First-principles data

HSE gives K3FeAs2O6 (space group #164) a calculated energy band gap of 2.5 eV. r²SCAN predicts that NaCl-type barium sulfide has a magnetic moment per atom of 0.0 μB/atom. r²SCAN gives the (11-3) surface of Mn2Fe3 (space group C2/c) an E_surf of 1.9 J m⁻². derived from the RPA on the spins' coupling (on r²SCAN+U's orbitals) predicts that CaMnF5 (space group C2/c) has a ΔE_RPA = E(FM) − E(lowest antiparallel order) of 19 meV per magnetic atom. In experiments on SrFe12O19 (P63/mmc), the volume is 10.39 Å³/atom (diffraction). r²SCANh gives SrFe12O19 (strontium hexaferrite) (space group #194) an atomic volume of 11 Å³ per atom. r²SCAN predicts that CuMnGaS3 (space group #8) has a formation energy per atom of -0.8 eV/atom. r²SCAN predicts that Co3Al3Si4 (space group #229) has a ρ_calc of 4.73 g/cc, a formation energy with respect to competing phases of 41 meV atom⁻¹, an E_coh per atom of 4.71 eV/atom and a DOS at EF of 0.27 per eV per atom. r²SCAN gives CrVS3 (space group #11) a formation energy per atom of -1.1 eV/atom.